With PW91, we obtain for TaSi3C2Ge2 (space group Pm) (+0.8% uniaxial strain along [100]) a density of states within about 0.2 eV of the Fermi energy of 0.175 states/eV per atom.

With PBEsol, we obtain for MgSiP2 (space group Pna21) (remark: without LO-TO splitting) a maximum zone-center phonon frequency (no LO-TO splitting) of 493 1/cm.

With vdW-DF-cx, we obtain for ReSSe (space group P-3m1) a density of states within about 0.2 eV of the Fermi energy of 0.656 states/eV per atom, a Hill shear modulus of 30.93 GPa, an E_VRH of 78.65 GPa, a second-order elastic constant C11 of 139.7 GPa, a second-order elastic constant C12 of 10.05 GPa and a second-order elastic constant C13 of 39.44 GPa.

With PBEsol+U, we obtain for CdO6Pr2Ti (space group Fm-3m) (keeping the Pr2CoTiO6 lattice) (remark: doubtful: the run may have ended in a false, metastable or unconverged electronic or spin state) a calculated band-gap energy of 0.00 eV.

Calculations on CoAg (space group P-6m2) with r²SCAN yield a density of states within about 0.2 eV of the Fermi energy of 0.476 states/eV per atom, a mean Fermi velocity ⟨vF⟩ of 5.703 10⁵ m/s, an electron spin polarization in an energy window around EF of -47.29 % and a maximum site-projected spin moment of 1.957 μB.

Calculations on zinc-blende mercury(II) selenide (space group F-43m) (under biaxial strain of +1.2% in the (111) plane) with LDA (remark: without LO-TO splitting) yield a maximum zone-center phonon frequency (no LO-TO splitting) of 134 1/cm. In experiments on unstrained HgSe (F-43m), the highest zone-centre phonon is 132 cm⁻¹ (far-infrared reflectivity).

Calculations on Al11Ga (space group Amm2) with RPBE yield a heat of formation of 0.01 eV/atom.

Calculations on Al3Pd3Sc2 (space group P-4m2) (under biaxial strain of +2.25% in the (001) plane) with PBEsol yield a relative change in the (001) interplanar spacing of -2.890 %.